SevenNet-0 (machine-learned potential) predicts that MgSn₃Sr in I4̄m2, tetragonal has an energy of formation of -0.4 eV per atom.
r2SCAN meta-GGA gives Fr2NaTlF6 in Fm-3m a mean electron mass of 0.67 electron masses.
HSE06 hybrid DFT predicts that MoNbTiZn in P4mm, tetragonal has a bulk modulus of 159 GPa.
r2SCAN meta-GGA gives MgRhSc₂ in P4mm, tetragonal (at 6 GPa) a lattice constant a of 3.188 Å, a lattice constant c of 7.284 Å, a density of 4.869 g/cm³, a mean distance to the nearest neighbour of 2.794 Å and a mean distance from the Sc site to its first shell of neighbours of 3.114 Å.
PET-MAD-S 1.6 (machine-learned potential) gives AgAuHfZr in P4mm, tetragonal a volume of 20 Å³ per atom.
HSE06 hybrid DFT predicts that Ruddlesden-Popper Ba₂O₄Pb in I4/mmm, tetragonal has a calculated band gap of 2.4 eV. When it is measured, the optical gap is 1.45 eV (from a Tauc plot, at an unstated temperature, by diffuse reflectance, on a powder).
DFT (PBEsol) gives KLi₂Sb in Fm3̄m, cubic a bulk modulus of 26 GPa.
DFT (PBEsol) gives Mo₃N₆VZr₂ in P312, trigonal a lowest optical phonon at the zone centre (negative if imaginary) of 130.5 cm⁻¹.
r2SCAN meta-GGA predicts that ordered AlAs₀.₈Sb₀.₂ in I4̄m2, tetragonal (+0.5% axial strain in the [001] direction) has a lowest optical phonon at the zone centre (negative if imaginary) of 64.86 cm⁻¹, a mean lattice thermal conductivity at 300 K of 47.89 W/(m K), a lattice thermal conductivity across the c axis at 300 K of 56.94 W/(m K) and a mean lattice thermal conductivity at 300 K with a single isotope of each element of 48.42 W/(m K).
HSE06 hybrid DFT gives AgSn₄ in I4/mmm, tetragonal (remark: doubtful) a density of states within about 0.2 eV of the Fermi level of 0.392 states/eV per atom.
DFT (PBEsol) predicts that Ge₂Ir₃Ni₃Si in P6̄2m, hexagonal has a lowest optical phonon at the zone centre (negative if imaginary) of 53.85 cm⁻¹.
r²SCAN+SOC predicts that BaCaCu in P4/nmm, tetragonal has a volume of 34 Å³ per atom.